* chalcostibite CuSbS2 (Pnma): rev-vdW-DF2 (remark: without LO-TO splitting) highest zone-center phonon frequency 329 cm-1; vs experimental value: CuSbS2 (orthorhombic chalcostibite, Pnma): highest zone-centre phonon = 332 cm⁻¹ (film, Raman spectroscopy)
* chalcopyrite InAgSe2: BEEF-vdW volume 29.9 Å³/atom; vs experimental value: volume = 27.00 Å³/atom (diffraction)
* rock-salt TiC (No. 225): optB88-vdW lattice constant a 4.332 Å; vs experimental value: a = 4.328 Å (B1 (NaCl), MC_x)
* zirconium tin sulfide ZrSnS3 (No. 62): BEEF-vdW volume 25.9 Å³/atom; vs experimental value: volume = 23.63 Å³/atom (295 K, diffraction)
* wurtzstannite CdCu2GeS4: HSE06+D3 volume 19.3 Å³/atom; vs experimental value: volume = 19.85 Å³/atom (diffraction)
* M'-type TaYO4, based on the r2SCAN crystal structure: G0W0@PBE calculated least direct gap 6.50 eV; vs experimental value: TaYO4 (C2/c): band gap = 5.0 eV (transmittance)
* C15 Co2Sc: PBE formation energy -0.36 eV/atom; vs experimental value: formation enthalpy = -97.5 kJ/mol (give or take 0.022, by direct synthesis calorimetry)
* mullite-type PbAlO4B: vdW-DF-cx calculated band gap 2.77 eV
* rock-salt KCl: B3LYP bulk modulus 17 GPa; vs experimental value: bulk modulus = 18.4 GPa
* Y2C electride: LAK net magnetic moment 0.07 μB/atom
* zircon-type LuPO4 (I41/amd): AM05 elastic constant C33 377 GPa, elastic constant C44 79.7 GPa, elastic constant C66 23.0 GPa; vs experimental value: C33 = 382 GPa (Brillouin scattering), C44 = 84.6 GPa (Brillouin scattering), C66 = 21.7 GPa (Brillouin scattering)
* CrLiGe2O6 (No. 14): r2SCAN+U lattice constant a 9.528 Å, lattice constant b 8.738 Å, lattice constant c 5.349 Å, cell angle β 103.00 degrees; vs experimental value: a = 9.792, b = 8.715, c = 5.335 Å (monoclinic pyroxene, low-temperature, 2 K, neutron powder diffraction, on the paper's own axes)
* barium indium oxide BaIn2O4 (No. 14): PBE+D3 volume 15.0 Å³/atom; vs experimental value: volume = 14.68 Å³/atom (diffraction)
* monoclinic CrCl3: B3LYP (remark: it relaxed far from the starting structure) volume 39.3 Å³/atom; vs experimental value: CrCl3 (P3212): volume = 22.60 Å³/atom (diffraction)
* ZnAs2 (P21/c): HSE06 calculated least direct gap 0.90 eV; vs experimental value: band gap = 1.05 eV (monoclinic, exciton optical spectroscopy)
* CuP2 (P21/c): r2SCAN+rVV10 formation energy -0.17 eV/atom; vs experimental value: formation enthalpy = -29 kcal/mol (298 K)
* CsCl-type CsI: r2SCAN, corrected for spin-orbit coupling formation energy -1.77 eV/atom; vs experimental value: formation enthalpy = -346.4 kJ/mol, or -1.795 eV/atom (cubic, 298 K)
* CuAl2-type FeGe2: B3LYP formation energy 0.26 eV/atom
* CaC2-type BaO2: r2SCAN+D4 formation energy -2.13 eV/atom; vs experimental value: formation enthalpy = -629.7 kJ/mol (298 K)
* A15 V3Si: LDA spin moment of V 0.00 μB
* alpha-MnSO4: LDA spin moment of Mn 3.99 μB; vs experimental value: ordered moment = 4.8 μB (orthorhombic, for Mn, 4.2 K)
* Tl3VS4 (I-43m), on the r2SCAN+rVV10 structure: G0W0@r2SCAN, plus r2SCAN's shift by spin-orbit coupling calculated band gap 2.86 eV; vs experimental value: band gap = 1.8 eV
* Bi4Ge3O12 (No. 220), based on the r2SCAN crystal structure: G0W0@r2SCAN calculated band gap 5.63 eV; vs experimental value: band gap = 4.1 eV (eulytite, 298 K, approximate)
* antifluorite Li2S (No. 225): r2SCAN0 lattice constant a 5.671 Å; vs experimental value: a = 5.71 Å (fluorite, X-ray diffraction)